[PET-OMAD-S (machine-learned potential)] HfTiNb2C2N2 in P3m1, 2 + 2 superlattice: volume = 10.7 Å³ per atom
[DFT-PBEsol] half-Heusler TiNiSi: volume = 14.0 Å³ per atom [observed: TiNiSi (Pnma): volume 13.19 Å³/atom (diffraction)]
[PBE+D3(BJ)] AlBSb2 in P-4m2: volume = 23.4 Å³ per atom
[DFT (r2SCAN)] TaNb5N6 in P-62m: volume = 10.7 Å³ per atom
[PET-OMat-S (machine-learned potential)] ordered NiGe0.5Si0.5 in Pmn2_1: volume = 12.9 Å³ per atom
[PET-OMat-S (machine-learned potential)] CaFeO2 in P4/mmm: volume = 12.8 Å³ per atom [observed: volume 12.69 Å³/atom (diffraction)]
[DFT (r2SCAN)] ordered In0.5Ga0.5Sb in P3m1, (1+1) SL: volume = 32.1 Å³ per atom
[DFT-PBE] NaAgAuAs in C2/m, 2 + 2 superlattice: volume = 21.0 Å³ per atom
[DFT (r2SCAN)] Al2AsP in P3m1, 1 + 1 superlattice: volume = 21.7 Å³ per atom
[PET-OMat-S (machine-learned potential)] NbW2CrP2 in P4mm: volume = 14.5 Å³ per atom
[DFT-PBEsol] AlYO3 in R-3c: volume = 10.1 Å³ per atom [observed: AlYO3 (P63/mmc): volume 12.34 Å³/atom (diffraction)]
[PBE+D3(BJ)] VGeSe4 in P-3m1, (1+1) SL: volume = 20.6 Å³ per atom
[PBE+D3(BJ)] SbAsS2I2 in Pmc2_1, (4+4) SL: volume = 27.7 Å³ per atom
[DFT-PBEsol] CdZnTeSe in R3m: volume = 28.1 Å³ per atom
[SevenNet-0 (machine-learned potential)] ordered Mo0.5W0.5N in P3m1, (2+2) SL: volume = 10.3 Å³ per atom
[DFT-PBEsol] bcc tantalum metal: volume = 17.7 Å³ per atom [observed: volume 18.06 Å³/atom (diffraction)]
[MACE-MPA-0 (machine-learned potential)] Mg2Cu4SnSi in P-3m1, (2+2) SL: volume = 15.6 Å³ per atom
[DFT-PBEsol] MnNiAs in Pmm2: volume = 12.6 Å³ per atom
[SevenNet-0 (machine-learned potential)] BaSrHfSnO6 in R-3m, (2+2) SL: volume = 14.4 Å³ per atom
[DFT-PBEsol] LaYGe4 in P6/mmm, (1+1) SL: volume = 22.0 Å³ per atom
[MACE-MPA-0 (machine-learned potential)] Cd2MgZnS2Se2 in P3m1, (3+3) SL: volume = 25.9 Å³ per atom
[DFT (r2SCAN)] Zr2CN in C2/m: volume = 12.6 Å³ per atom
[GFN1-xTB (tight binding)] ordered Al0.5Ga0.5As in P3m1, (1+1) SL: volume = 22.8 Å³ per atom
[DFT-PBE] Ni2In-type FeNiGe: volume = 12.3 Å³ per atom